| compound | space group | case | theory | result | expt. |
|---|---|---|---|---|---|
| Fe2Se3 | C2/m | - | DFT (PBE) | volume 24.7 Å³ per atom | - |
| LuCdAl | P63mc | no spin | DFT (r2SCAN) | formation energy -0.38 eV per atom | - |
| Ba3Ir(CN)3 | R-3c | - | hybrid DFT (HSE06) | theoretical least direct gap 0.46 eV | - |
| Ca2Ni3F12 | R-3 | element: Ni | PBEsol+U+V (U and V by linear response) | band gap by PBEsol+U+V 2.27 eV | - |
| La2ScCrO6 | C2/c | - | hybrid DFT (HSE06) | theoretical band gap 4.60 eV | - |
| PtLuI | R-3m | - | r2SCAN+D4 | volume 28.3 Å³ per atom | - |
| CrVMoO6 | Cmmm | - | r2SCAN+U | largest atomic moment 2.38 μB; magnetisation 0.63 T; lead of parallel spins over the best other order 9 meV per magnetic atom | - |
| ZnBe2N2 | I-4m2 | - | hybrid DFT (HSE06) | theoretical band gap 2.68 eV | - |
| Bi2Mn2Ca3Te2 | R-3m | - | DFT (r2SCAN) | volume 30.1 Å³ per atom | - |
| Hf3In2Lu2O12 | P-1 | - | DFT (r2SCAN) | theoretical band gap 3.87 eV | - |
| barium zinc fluoride (BaZnF4) | Cmc2_1 | - | DFT (r2SCAN) | density 5.21 g/cm³; energy above competing phases 2 meV/atom; cohesive energy 4.58 eV/atom | - |
| AgSrP | P-6m2 | - | HSEsol | theoretical band gap 0.00 eV | - |
| RuFeBa3O7 | I4mm | - | DFT (r2SCAN) | formation energy -2.29 eV per atom | - |
| Fe2CrSi | Fm-3m | - | DFT (PBE) | largest atomic moment 1.73 μB; magnetisation 0.00 T; size of the spin polarisation at Fermi level 0.0 %; lead of parallel spins over the best other order -24 meV per magnetic atom | saturation moment per atom 0.5125 μB (polycrystal, 5 K, saturation magnetisation) |
| natisite-type TiLi2GeO5 | - | - | DFT (r2SCAN) | theoretical least direct gap 4.34 eV | - |
| GaInBa | P6_3/mmc | - | DFT (r2SCAN) | formation energy -0.57 eV per atom | - |
| RbAlS2 | I-42d | - | r2SCAN+rVV10 | density 2.83 g/cm³; energy above competing phases 68 meV/atom; cohesive energy 4.15 eV/atom | - |
| MoOCl4 | I4 | no spin | r2SCAN+U+rVV10 | formation energy -1.08 eV per atom | MoOCl4 (phase not stated): formation enthalpy -153 kcal/mol (298 K) |
| VMn2O6 | P-42_1m | - | r2SCAN+U | formation energy -2.06 eV per atom | - |
| Fe2CaP2 | I4/mmm | - | DFT (r2SCAN) | density 4.43 g/cm³; energy above competing phases -48 meV/atom; cohesive energy 4.39 eV/atom; states at Fermi level 0.11 per eV per atom | - |
| HgGd | Pm-3m | - | DFT (PBE) | largest atomic moment 7.13 μB; magnetisation 1.62 T; size of the spin polarisation at Fermi level 35 %; lead of parallel spins over the best other order 14 meV per magnetic atom | - |
| HfPbBaO4 | Pnma | - | HSEsol | net magnetic moment 0.00 μB per atom | - |
| PtRb2As2 | Pnma | - | DFT (r2SCAN) | volume 34.6 Å³ per atom | - |
| In3O4F | C2/m | start: HSE06 | derived from G0W0@HSE06 | widening of HSE06's gap by G0W0 0.66 eV | - |